Calculated properties

When Ruddlesden–Popper SRO327 (space group I4/mmm) is calculated with HSE, the net spin moment is 0.33 μB per atom.

When Rb2SiSb2 (space group Ibam) is calculated with GGA-PBEsol, the volume per atom is 38.1 Å3/atom.

When Y2Fe2In (space group Cmmm) ((010) in-plane biaxial strain of -1.6%) is calculated with r²SCAN, the electronic density of states near the Fermi level (within about 0.2 eV) is 0.802 states/eV per atom, the strain energy E_s is 5.047 meV atom⁻¹ and the half-trace of the in-plane stress tensor (compression negative) is -2.473 GPa.

We ran DFT-LDA on Sn3STe5 (space group P3m1) and found that its electronic density of states near the Fermi level (within about 0.2 eV) is 0.585 states/eV per atom.

When Bi2OS2 (space group P4/nmm) is calculated with DFT-LDA, the electron effective mass m* is 0.20 m0.

We ran GGA-PBEsol on Zr2FeN (space group P6_3/mmc) and found that its c11 is 300.5 GPa, its c12 is 110.9 GPa, its c13 is 101.3 GPa, its c33 is 314.9 GPa, its c44 is 57.72 GPa and its Voigt-Reuss-Hill Poisson ratio ν_VRH is 0.299.

When PtSSe (space group P63mc) is calculated with rev-vdW-DF2 (remark: doubtful: the gap is so narrow that the bands may be inverted), the electron effective mass m* is 0.22 m0.

When Hf2MoSiC4 (space group P3m1) (P3m1 atomic arrangement with 10% mixed pairs) is calculated with PET-MAD-S 1.6 (machine-learned potential), the E_form is -0.06 eV atom⁻¹.

We ran vdW-DF3-opt2 on Ni12AlP3 (space group P4/mmm) and found that its electronic density of states near the Fermi level (within about 0.4 eV) is 0.744 states/eV per atom.

When PuRh3 (space group Pm-3m) (+3% biaxial strain in the (110) plane) is calculated with PET-OMat-S (machine-learned potential), the strain energy E_s is 24.48 meV atom⁻¹ and the half-trace of the in-plane stress tensor (compression negative) is 7.987 GPa.

When Zr2In (space group Cmcm) is calculated with MACE-MPA-0 (machine-learned potential), the lowest optical phonon frequency at Γ (imaginary shown as negative) is 57.69 cm⁻¹.

When SnGe3Te4 (space group R-3m) is calculated with r²SCAN, the E_form is -0.06 eV atom⁻¹.

When CuAlS2 (I-42d) is measured, the density is 3.45 g/cm³. We ran r²SCAN on copper aluminum sulfide (CuAlS2) (space group R3m) and found that its a-axis lattice constant is 3.765 Å, its c lattice constant is 18.07 Å, its volumetric mass density is 3.474 g/cc and its mean NN distance is 2.227 Å.

We ran BEEF-vdW on Co2PtNi4 (space group Imm2) and found that its net spin moment is 0.91 μB per atom.

When Au3Bi3Te5Se (space group Cm) is calculated with HSE (remark: doubtful: the cells may differ in a second way, such as a distortion that only some of them made, so their differences needn't come from the stated change), the theoretical lowest direct band-gap energy E_dir is 0.826 eV.

In the lab, MgTiO3 (R-3) shows a volume of 10.25 Å³/atom (diffraction). When lithium niobate-type magnesium metatitanate is calculated with rigid-ion Morse (force field), the volume per atom is 10.3 Å3/atom.

When ScHfAl4 (space group F-43m) is calculated with AM05, the E_form is -0.47 eV atom⁻¹.

When CAl4Cl6O (space group R3m) is calculated with optB86b-vdW, the electron effective mass m* is 1.56 m0.

When β-acetonitrile (methyl cyanide) is calculated with HSE06+D3, the theoretical energy gap is 8.22 eV.

We ran r2SCAN+D3(BJ) on Pt3SSe5 (space group P31m) (+1.5% uniaxial deformation along [11-20]) and found that its strain averaged over the two transverse directions is -0.806 %.

We ran r2SCAN+D3(BJ) on CBr2Se4 (space group Pna2_1) and found that its lowest optical phonon frequency at Γ (imaginary shown as negative) is 17.53 cm⁻¹.

When Hf6InGaN (space group P3m1) is calculated with PET-OMat-S (machine-learned potential), the K_0 is 122 GPa.

We ran GGA-PBEsol on CdV2O4 (space group Cmcm) (remark: not the ground state) and found that its K_0 is 221 GPa.

We ran GGA-PBEsol on Au2MoO4 (space group Fd-3m) and found that its volume per atom is 14.4 Å3/atom.